[PET-OMat-S (machine-learned potential)] In5P4Sb [No. 82]: volume per atom = 28.2 Å^3/atom
[DFT (PBEsol)] Sc4PdNi2Cu [No. 166], +0.5% biaxial strain in the (10-10) plane: volume per atom = 16.2 Å^3/atom
[hybrid DFT (HSE06)] Co4ZrTaSi4 [No. 65], -1.6% biaxial strain in the (001) plane: volume per atom = 12.4 Å^3/atom
[DFT (PBEsol)] LaLuSi2O7 [No. 5]: volume per atom = 13.3 Å^3/atom
[rVV10] KTlPdCl3Br [No. 6]: volume per atom = 30.4 Å^3/atom
[DFT (PBEsol)] YScPd2Ga2 [P-3m1]: volume per atom = 18.1 Å^3/atom
[rVV10] Ti2PS2 [C2/m]: volume per atom = 18.1 Å^3/atom
[DFT (LDA)] Sn2NbTe2 [No. 139]: volume per atom = 24.1 Å^3/atom
[DFT (PBEsol)] LuZrTi2P2 [No. 107]: volume per atom = 16.5 Å^3/atom
[DFT (PBEsol)] Hg3ZnSe4 [No. 160], +1% biaxial strain in the (11-20) plane: volume per atom = 27.4 Å^3/atom
[PET-OMat-S (machine-learned potential)] Sc2Co3Ga [No. 166], -1% uniaxial strain along [1-100]: volume per atom = 14.2 Å^3/atom
[BKS (force field)] α-quartz SiO2, at 1.5 GPa: volume per atom = 12.3 Å^3/atom; vs lab value: SiO2 (P3121) at ambient pressure: volume 12.58 Å³/atom (diffraction)
[DFT (PBEsol)] ScTiRuFe [No. 216]: volume per atom = 14.2 Å^3/atom
[hybrid DFT (HSE06)] MgMnSe2 [No. 8] (remark: not the ground state): volume per atom = 26.3 Å^3/atom
[DFT (PBEsol)] Sc2S3 [No. 11]: volume per atom = 21.0 Å^3/atom
[hybrid DFT (HSE06)] In4NPAs2 [P3m1], +1.5% biaxial strain in the (10-10) plane: volume per atom = 24.7 Å^3/atom
[MACE-MPA-0+D3(BJ) (machine-learned potential)] GaSc3N4 [No. 166]: volume per atom = 10.7 Å^3/atom
[SevenNet-0 (machine-learned potential)] 2H-GaP, at 1.5 GPa: volume per atom = 20.5 Å^3/atom; vs lab value: GaP (F-43m) at ambient pressure: volume 20.24 Å³/atom (diffraction)
[MACE-MPA-0 (machine-learned potential)] MgPt2Co [C2/m]: volume per atom = 14.6 Å^3/atom
[CHGNet 0.3.0 (machine-learned potential)] Mg2BN2Br [C2/c], at 2 GPa: volume per atom = 15.3 Å^3/atom
[MS-PBEl] Mg2TeSe [No. 123], 3 + 3 superlattice: volume per atom = 23.9 Å^3/atom
[WC] AgAlS2 [R-3m], +2% biaxial strain in the (0001) plane: volume per atom = 20.2 Å^3/atom; vs lab value: unstrained AgAlS2 (P3m1): volume 18.14 Å³/atom (diffraction)
[DFT (LDA)] W3Ti [No. 223]: volume per atom = 15.5 Å^3/atom
[DFT (PBEsol)] MgZnPbSnS4 [No. 10], +2.4% uniaxial strain along [010]: volume per atom = 20.8 Å^3/atom
[r2SCAN-L] Co2PdSn4 [No. 166]: volume per atom = 19.1 Å^3/atom
[SevenNet-l3i5 (machine-learned potential)] MgP2O6 [No. 12]: volume per atom = 12.0 Å^3/atom
[DFT (PBEsol)] La2AlInO6 [No. 14]: volume per atom = 12.4 Å^3/atom
[MS-PBEl] Y3InS [No. 221]: volume per atom = 27.6 Å^3/atom
[mBEEF] MgZn4Se4Te [No. 44]: volume per atom = 24.9 Å^3/atom
[DFT (PBEsol)] RbKCl2F2 [No. 63]: volume per atom = 23.1 Å^3/atom
[r2SCAN+D3(BJ)] SnBiSe3 [No. 148]: volume per atom = 29.4 Å^3/atom
[DFT (r2SCAN)] Cd3SSeTe [Cm]: volume per atom = 29.6 Å^3/atom